{"compound": "BiBa2SbO6", "space_group": "C2/m", "method": "DFT (PBE)", "volume [Å³/atom]": 16.2, "lab value": "volume 15.54 Å³/atom (diffraction)"}
{"compound": "Li2NaF6", "space_group": "C2/m", "method": "hybrid DFT (HSE06)", "calculated least direct gap [eV]": 3.40}
{"compound": "TiCo2O4", "space_group": "P4122", "method": "r2SCAN+U+rVV10", "net moment [μB/atom]": 0.00}
{"compound": "Ru3TaSi", "space_group": "Cmcm", "method": "DFT (PBE)", "calculated band gap [eV]": 0.00}
{"compound": "BiCaO2I", "space_group": "Cmcm", "method": "r2SCANh", "net moment [μB/atom]": 0.00}
{"compound": "ZnCaAsH", "space_group": "P3m1", "method": "DFT (PBE)", "density [g/cm³]": 4.35, "energy above competing phases [meV/atom]": -23, "cohesive energy [eV/atom]": 2.71}
{"compound": "PtNa2C2", "space_group": "P-3m1", "method": "DFT (r2SCAN)", "volume [Å³/atom]": 18.1}
{"compound": "CaNi2Ga3", "space_group": "Cmcm", "method": "DFT (r2SCAN)", "energy of formation [eV/atom]": -0.51}
{"compound": "LuCs3Cl6", "space_group": "P21/c", "method": "r2SCAN+rVV10", "net moment [μB/atom]": 0.00}
{"compound": "Ni3Ta", "space_group": "P4/mmm", "system": "spin-unpolarized", "method": "DFT (r2SCAN)", "volume [Å³/atom]": 12.0, "lab value": "Ni3Ta (Pmmn): volume 12.22 Å³/atom (diffraction)"}
{"compound": "SnYLi", "space_group": "P63mc", "method": "DFT (PBE)", "net moment [μB/atom]": 0.00}
{"compound": "AlLiSi", "space_group": "P63mc", "method": "DFT (r2SCAN)", "volume [Å³/atom]": 16.9, "lab value": "AlLiSi (F-43m): volume 17.38 Å³/atom (diffraction)"}
{"compound": "FeCoBa2O6", "space_group": "R-3m", "method": "r2SCAN+U", "net moment [μB/atom]": 0.50}
{"compound": "NaTi2Cl6", "space_group": "P-31m", "method": "rev-vdW-DF2", "calculated least direct gap [eV]": 0.11}
{"compound": "Rb3YF6", "space_group": "I4/m", "method": "GW (G₀W₀@r2SCAN)", "calculated band gap [eV]": 10.21}
{"compound": "CrTi2O4", "space_group": "Fd-3m", "method": "DFT (r2SCAN)", "density [g/cm³]": 4.48, "energy above competing phases [meV/atom]": 142, "cohesive energy [eV/atom]": 6.17, "states at Fermi level [per eV per atom]": 0.36}
{"compound": "Co9Zr8Sb8", "space_group": "F-43m", "method": "DFT (r2SCAN)", "density [g/cm³]": 8.20, "energy above competing phases [meV/atom]": 71, "cohesive energy [eV/atom]": 5.00, "states at Fermi level [per eV per atom]": 0.17}
{"compound": "Sr2VWO6", "space_group": "I4/m", "method": "hybrid DFT (HSE06)", "net moment [μB/atom]": 0.00}
{"compound": "K2SnBr6", "space_group": "P4/mnc", "method": "r2SCAN+rVV10", "energy of formation [eV/atom]": -1.36, "lab value": "K2SnBr6 (phase not stated): formation enthalpy -1218 kJ/mol (298 K)"}
{"compound": "ZrLi3N2", "space_group": "P-3m1", "method": "DFT (r2SCAN)", "energy of formation [eV/atom]": -0.81}
{"compound": "Tb3O4I", "space_group": "Cmcm", "method": "DFT (PBE)", "volume [Å³/atom]": 18.5}
{"compound": "VTi2N3", "space_group": "Immm", "method": "DFT (PBE)", "net moment [μB/atom]": 0.00}
{"compound": "UO2(O2)·4H2O", "space_group": "C2/c", "method": "DFT (r2SCAN)", "volume [Å³/atom]": 9.8, "lab value": "volume 9.79 Å³/atom (diffraction)"}
{"compound": "defect chalcopyrite Al2CdS4", "space_group": "I-4", "method": "r2SCAN+rVV10", "energy of formation [eV/atom]": -1.15}